Measurements on BeTe (zinc blende (B3), F-43m) at ambient pressure find a bulk modulus of 66.8 GPa (powder, 300 K). At the DFT-PBEsol level, zinc-blende beryllium telluride (at 4 GPa) shows a B0 of 77 GPa.
According to PET-MAD-S 1.6 (machine-learned potential), ordered Mg0.5Zn0.5Se (P3m1) has a B0 of 53 GPa.
At the DFT-PBEsol level, Tl2InGaSe4 (I-42m) shows a B0 of 31 GPa.
In experiments on BaTe (Fm-3m) at ambient pressure, the bulk modulus is 29.4 GPa. According to DFT-PBEsol, rock-salt barium monotelluride (at 2 GPa) has a B0 of 41 GPa.
At the PET-OMAD-S (machine-learned potential) level, Zr2ScB6 (R-3m) shows a B0 of 212 GPa.
At the DFT-PBEsol level, Ru2CuAl (Fm-3m) shows a B0 of 230 GPa.
In experiments on unstrained GaAs (F-43m), the bulk modulus is 74.8 GPa. At the DFT-PBEsol level, GaAs (gallium monoarsenide) (biaxially strained by -1.5% in the (001) plane) shows a B0 of 75 GPa.
As measured, Hf (P63/mmc) has a bulk modulus of 116.7 GPa (hcp (alpha), 300 K, high-pressure XRD). According to DFT-PBE, hcp hafnium metal has a B0 of 109 GPa.